## CsCo2SbBr8 in R-3
HSE results
sizes of the largest moments within atomic spheres (Co): 2.58 μB

## SnCuTl<sub>2</sub>S<sub>4</sub> in I-4
HSE results
sizes of the largest moments within atomic spheres (Cu): 0.45 μB

## ScFeCsF<sub>6</sub> in C2
HSE results
sizes of the largest moments within atomic spheres (Fe): 3.50 μB

## Ta<sub>3</sub>Se<sub>2</sub>S<sub>4</sub> in P3m1
HSE results
sizes of the largest moments within atomic spheres (Ta): 0.44 μB

## Fe<sub>3</sub>Ba<sub>3</sub>O<sub>8</sub> in Amm2
HSE results
sizes of the largest moments within atomic spheres (Fe): 3.91 μB
sizes of the largest moments within atomic spheres (O): 0.23 μB

## Pd<sub>2</sub>MnF<sub>8</sub> in C2/c
HSE results
sizes of the largest moments within atomic spheres (Mn): 3.26 μB
sizes of the largest moments within atomic spheres (Pd): 0.37 μB

## SrCo<sub>3</sub>O<sub>13</sub>P<sub>3</sub> in P2<sub>1</sub>/m
HSE results
sizes of the largest moments within atomic spheres (Co): 3.05 μB
sizes of the largest moments within atomic spheres (O): 0.19 μB

## Co<sub>2</sub>Sr<sub>2</sub>O<sub>5</sub> in Cm
HSE results
sizes of the largest moments within atomic spheres (Co): 2.79 μB
sizes of the largest moments within atomic spheres (O): 0.28 μB
lab value: SrCoO2.5 (Ima2): ordered moment 3.12 μB (for Co, give or take 0.13, the larger of two, on the octahedral site, at 10 K, by neutron diffraction, on a powder)

## InAuRbCl<sub>6</sub> in C2
HSE results
sizes of the largest moments within atomic spheres (Au): 0.48 μB
sizes of the largest moments within atomic spheres (Cl): 0.11 μB

## VBeF<sub>5</sub> in C2/c
HSE results
sizes of the largest moments within atomic spheres (V): 1.55 μB

## LiVO(PO<sub>4</sub>)·2H<sub>2</sub>O in Cmce
HSE results
sizes of the largest moments within atomic spheres (V): 0.71 μB
sizes of the largest moments within atomic spheres (O): 0.11 μB

## C<sub>32</sub>H<sub>34</sub>N<sub>4</sub>O<sub>2</sub> in P-1
HSE results
sizes of the largest moments within atomic spheres (O): 0.27 μB
sizes of the largest moments within atomic spheres (N): 0.24 μB

## Cu<sub>3</sub>B<sub>7</sub>O<sub>13</sub>I boracite
HSE results
sizes of the largest moments within atomic spheres (Cu): 0.80 μB

## NaPb2VF8 in P-1
HSE results
sizes of the largest moments within atomic spheres (V): 1.54 μB

## AlGaNiO<sub>4</sub> in Imma
HSE results
sizes of the largest moments within atomic spheres (Ni): 1.69 μB

## Tb2NiMnO6 in P21/c
HSE results
remark: 4f moments left out
sizes of the largest moments within atomic spheres (Mn): 2.70 μB
sizes of the largest moments within atomic spheres (Ni): 1.67 μB

## Ir<sub>2</sub>RhBa<sub>4</sub>O<sub>10</sub> in Cmc2<sub>1</sub>
HSE results
sizes of the largest moments within atomic spheres (Ir): 0.57 μB
sizes of the largest moments within atomic spheres (O): 0.14 μB

## InFeO<sub>3</sub> in R-3
HSE results
sizes of the largest moments within atomic spheres (Fe): 4.03 μB
sizes of the largest moments within atomic spheres (O): 0.18 μB

## NpNa<sub>2</sub>O<sub>2</sub>Br<sub>4</sub> in C2/m
HSE results
sizes of the largest moments within atomic spheres (Np): 0.81 μB

## Rh<sub>2</sub>LiNa<sub>2</sub>KO<sub>6</sub> in C2/m
HSE results
sizes of the largest moments within atomic spheres (Rh): 0.56 μB
sizes of the largest moments within atomic spheres (O): 0.11 μB

## VHg<sub>3</sub>O<sub>2</sub>F<sub>6</sub> in C2/m
HSE results
sizes of the largest moments within atomic spheres (V): 0.79 μB

## FeAgF<sub>4</sub> in Pmna
HSE results
sizes of the largest moments within atomic spheres (Fe): 4.06 μB
sizes of the largest moments within atomic spheres (F): 0.11 μB

## Sn<sub>4</sub>Cu<sub>4</sub>Ti<sub>3</sub> in Immm
HSE results
sizes of the largest moments within atomic spheres (Ti): 0.83 μB

## Ir<sub>3</sub>Ba<sub>2</sub>O<sub>10</sub> in C2/m
HSE results
sizes of the largest moments within atomic spheres (Ir): 0.97 μB
sizes of the largest moments within atomic spheres (O): 0.47 μB